First-principles data

molybdic oxide-II, 2D form, 1 layer
functional: rev-vdW-DF2
calculated E_gap: 1.67 eV
expt.: bulk MoO3 (Pnma): band gap = 2.9 eV

monoclinic HfZrTiGeO8 (P2, monoclinic)
functional: HSE
calculated E_gap: 4.74 eV

TaNb (Cmmm)
functional: GGA-PBE
calculated E_gap: 0.00 eV

trigonal IrCuAl3 (11-20) (P3m1, trigonal), 8.4 Å film
functional: GGA-PBE
calculated E_gap: 0.00 eV

heazlewoodite (nickel subsulphide), (10-11) slab, 8.1 Å film
functional: GGA-PBE
calculated E_gap: 0.00 eV
expt.: bulk Ni3S2 (R32): band gap = 0 eV (a metal, no gap)

monoclinic ordered BiSbSe0.5Te2.5 (Pm, monoclinic), 2D form, 1 layer
functional: HSE
calculated E_gap: 1.12 eV

tetragonal NaBiSe2 (I4_1/amd, tetragonal)
functional: PBE+D3
remark: doubtful: the k-points may have missed a band edge, or a crossing of bands
calculated E_gap: 0.55 eV

tetragonal zirconium oxide (101) (P4_2/nmc, tetragonal), 11.8 Å film
functional: HSE
calculated E_gap: 5.29 eV
expt.: bulk ZrO2 (tetragonal, P42/nmc): band gap = 5.8 eV

rhombohedral ZnSiTe3 (R3m, rhombohedral), 2D form, 1 layer
functional: WC
calculated E_gap: 0.00 eV

rhombohedral ordered Sn0.5Ge0.25Si0.25 (R3m, rhombohedral)
functional: PW91
calculated E_gap: 0.00 eV

tetragonal ordered Na2S0.5Se0.5 (101) (P4/mmm, tetragonal), 7.7 Å film
functional: HSE06@PBE
calculated E_gap: 3.09 eV

ZnIn2 (I4/mcm), (101) surface, 8.4 Å film
functional: GGA-PBEsol
calculated E_gap: 0.00 eV

tetragonal sodium zinc antimonide (100) (P4/nmm, tetragonal), 8.9 Å film
functional: GGA-PBE
calculated E_gap: 0.18 eV

orthorhombic tantalum(V) oxide (010) (Cmmm, orthorhombic), 13.1 Å film
functional: GGA-PBEsol
calculated E_gap: 0.88 eV
expt.: bulk Ta2O5 (phase not stated): band gap = 4.0 eV (approximate)

Cs2MnH5F (I4mm)
functional: HSE
calculated E_gap: 4.00 eV

monoclinic Al4SiO8 (C2/m, monoclinic)
functional: DFT-LDA
calculated E_gap: 4.38 eV
expt.: Al4SiO8 (mullite, Pbam): band gap = 7.7 eV (single crystal, electron energy loss)

SnZrS4, sheet
functional: HSE
calculated E_gap: 1.12 eV

NbS2 (P63/mmc), sheet, 5 layers
functional: GGA-PBEsol
calculated E_gap: 0.00 eV
expt.: bulk NbS2 (2H, P63/mmc): band gap = 0 eV (a metal, no gap)

tetragonal Zr2CN (P4/nmm, tetragonal)
functional: DFT-LDA
calculated E_gap: 0.00 eV

orthorhombic ordered RuP0.5As0.5 (010) (Pmn2_1, orthorhombic), 11.2 Å film
functional: WC
calculated E_gap: 0.00 eV

demicheleite-(Br) (bismuth sulfide bromide) (Pnma, orthorhombic)
functional: PBE+D3(BJ)
calculated E_gap: 1.88 eV
expt.: band gap = 1.95 eV (experimental value quoted from Springer Materials)

rock-salt gallium(III) nitride (Fm-3m, cubic)
functional: GW (G₀W₀@PBE)
calculated E_gap: 1.55 eV
expt.: GaN (wurtzite, P63mc): band gap = 3.44 eV (300 K)

TaMoTeSe3, 2D form
functional: PBEsol+SOC
calculated E_gap: 0.00 eV

BiSb3Te2Se4, 2D form
functional: HSE06@PBE
calculated E_gap: 0.80 eV

tetragonal B3P2Sb (I-4m2, tetragonal)
functional: GW (G₀W₀@PBE)
calculated E_gap: 1.04 eV

hafnium, slab cut parallel to the (10-10) plane, about 11 Å thick
functional: r²SCAN
calculated E_gap: 0.00 eV

Hg2ZnTe3, slab cut parallel to the (010) plane, about 13 Å thick ({110} on the underlying cubic axes)
functional: HSE06@PBE
calculated E_gap: 1.42 eV

niobium(IV) carbide, slab cut parallel to the (0001) plane, about 9 Å thick
functional: GGA-PBEsol
calculated E_gap: 0.00 eV

cubic CoCu3 (Fm-3m, cubic)
functional: GGA-PBE
calculated E_gap: 0.00 eV

orthorhombic ordered In0.125Ga0.625Al0.25P0.75Sb0.25 (Fmm2, orthorhombic)
functional: DFT-LDA
calculated E_gap: 0.59 eV

rubidium fluoride, slab cut parallel to the (001) plane, about 11 Å thick, with Ag for the outermost Rb
functional: PBEsol+D3(BJ)
calculated E_gap: 1.81 eV

GaAlInP3 (P3m1), (11-20) surface, 7.9 Å film
functional: HSE
calculated E_gap: 2.02 eV